{"formula": "ZrNbSb", "sg": "I4/mmm", "case": "+2% biaxial strain in the (100) plane", "xc": "PET-MAD-S 1.6 (machine-learned potential)", "volume per atom [Å³/atom]": 21.2}
{"formula": "Ge1 O4 Zr1", "sg": "Cmmm", "case": "-0.75% (001) biaxial strain", "observed": "unstrained Ge1 O4 Zr1 (I41/a): volume 10.41 Å³/atom (diffraction)", "xc": "HSE06", "volume per atom [Å³/atom]": 10.9}
{"formula": "As1 Ba2 O7 Sb1", "sg": "Imma", "xc": "AM05", "remark": "doubtful: it includes the strain energy of another functional's geometry", "ΔH_mix relative to Ba2Sb2O7 (Imma) and Ba2As2O7 (Imma) [meV/atom]": -25.14}
{"formula": "ordered Ga0.5Al0.5As", "sg": "P3m1", "case": "(0001) biaxial strain, ε_∥ = +1.5%, ε_⊥ = 0", "xc": "LDA", "strain-induced change in total energy [meV/atom]": 5.228, "mean in-plane stress σ_∥ (positive = tensile) [GPa]": 2.626}
{"formula": "ordered Hf0.5Zr0.5O2", "sg": "P-4m2", "xc": "SCAN+rVV10", "volume per atom [Å³/atom]": 11.0}
{"formula": "LaMgAsO", "sg": "P4/nmm", "xc": "rMGGAC", "remark": "doubtful", "directional harmonic mean hole mass ⟨1/m_h*⟩⁻¹ [m_e]": 0.552}
{"formula": "Al1 Au1 Te2", "sg": "I-42d", "xc": "PET-MAD-S 1.6 (machine-learned potential)", "volume per atom [Å³/atom]": 30.0}
{"formula": "CaMnSe2O8", "sg": "C2/m", "xc": "HSE06", "average Se-site bond length (4 nearest neighbors) [Å]": 1.637}
{"formula": "quaternary Heusler MnCoNiSn", "case": "+0.5% (001) biaxial strain", "xc": "MACE-MPA-0 (machine-learned potential)", "volume per atom [Å³/atom]": 13.8}
{"formula": "Au1 In1 Ni2", "sg": "P4/mmm", "xc": "optB88-vdW", "remark": "doubtful", "⟨v_F⟩ [10⁵ m/s]": 3.710}
{"formula": "Ba1 F5 La1", "sg": "C2/c", "xc": "PBEsol", "mean electronic dielectric constant ε_∞": 2.645, "isotropically averaged refractive index n(λ → ∞)": 1.626}
{"formula": "ordered CdS0.75Te0.25", "sg": "Cm", "xc": "HSE06", "calculated lowest direct bandgap [eV]": 1.286}
{"formula": "Ag1 Al3 Co2", "sg": "P4/mmm", "xc": "PBEsol+DMFT", "calculated band gap [eV]": 0.00}
{"formula": "Mg6 S1 Se2 Te3", "sg": "Pm", "case": "(100) biaxial strain, ε_∥ = +2.4%, ε_⊥ = 0", "xc": "r²SCAN+D3(BJ)-ATM", "calculated lowest direct bandgap [eV]": 2.513}
{"formula": "LuSbI6", "sg": "C2", "xc": "MACE-MPA-0+D3(BJ) (machine-learned potential)", "ΔH_f [eV per atom]": -1.22}
{"formula": "Ir1 Zr2", "sg": "I4/mcm", "xc": "PBEsol", "electronic DOS in a window of about ±0.2 eV centered on the Fermi energy [states/eV per atom]": 1.197}